Calculated properties

formula  symmetry  case  method  result  observed
pyrite-type iridium oxide  -  -  optB88-vdW  bulk modulus 303 GPa  -
cubic perovskite strontium titanate  -  -  rigid-ion Morse (force field)  relative energy vs. the P4mm polymorph 0.00 meV per atom  -
H$_2$KNaO$_2$  No. 6  on the lattice of RbNaH2O2  DFT-PBE  theoretical band gap 2.69 eV  -
Mo3SnTe8  Pmm2  +6.75% shear strain between [100] and [001]  DFT (LDA)  electronic DOS in a window of about ±0.4 eV centered on the Fermi energy 0.392 states/eV per atom; strain-induced change in total energy 14.23 meV per atom; σ$_{shear}$ 2.595 GPa  -
MoN$_3$Nb$_2$  No. 123  -  PET-OMat-S (machine-learned potential)  average volume per atom 10.8 A^3/atom  -
Ag$_3$Cu$_3$Sn$_2$  No. 25  +0.75% biaxial strain in the (100) plane  DFT-PBEsol  electronic DOS in a window of about ±0.2 eV centered on the Fermi energy 0.275 states/eV per atom; average in-plane stress (tensile positive) 1.050 GPa  -
Sc3BSn  Pm-3m  -  PET-OMat-S (machine-learned potential)  average volume per atom 20.2 A^3/atom  volume = 19.10 Å³/atom (diffraction)
YSc2GaN4  P4/mmm  +0.75% biaxial strain in the (001) plane  PET-MAD-S 1.6 (machine-learned potential)  strain-induced change in total energy 1.318 meV per atom; average in-plane stress (tensile positive) 2.314 GPa  -
germanium dioxide  No. 15  -  HSE06@PBE  theoretical direct band gap 4.865 eV  GeO2 (rutile, P42/mnm): band gap = 4.68 eV (10 K, optical absorption)
InGaSb2  C222  -  r²SCAN+D4  electronic DOS in a window of about ±0.2 eV centered on the Fermi energy 0.366 states/eV per atom; ⟨v$_F$⟩ 11.17 10⁵ m/s  -
Na2HfMoO6  R3  -  DFT-PBEsol  average volume per atom 12.0 A^3/atom  -
N$_6$Nb$_4$TaZr  No. 12  at 7.5 GPa  DFT-PBEsol  average volume per atom 10.5 A^3/atom  -